Calculated properties

| Formula | Symmetry | Method | Formation energy from the elements [eV atom⁻¹] | measured |
|---|---|---|---|---|
| C15 MgZn2 | Fd-3m | PET-OMAD-S (machine-learned potential) | -0.14 | MgZn2 (P63/mmc): formation enthalpy = -32.7 kJ/mol (298 K, tin solution calorimetry) |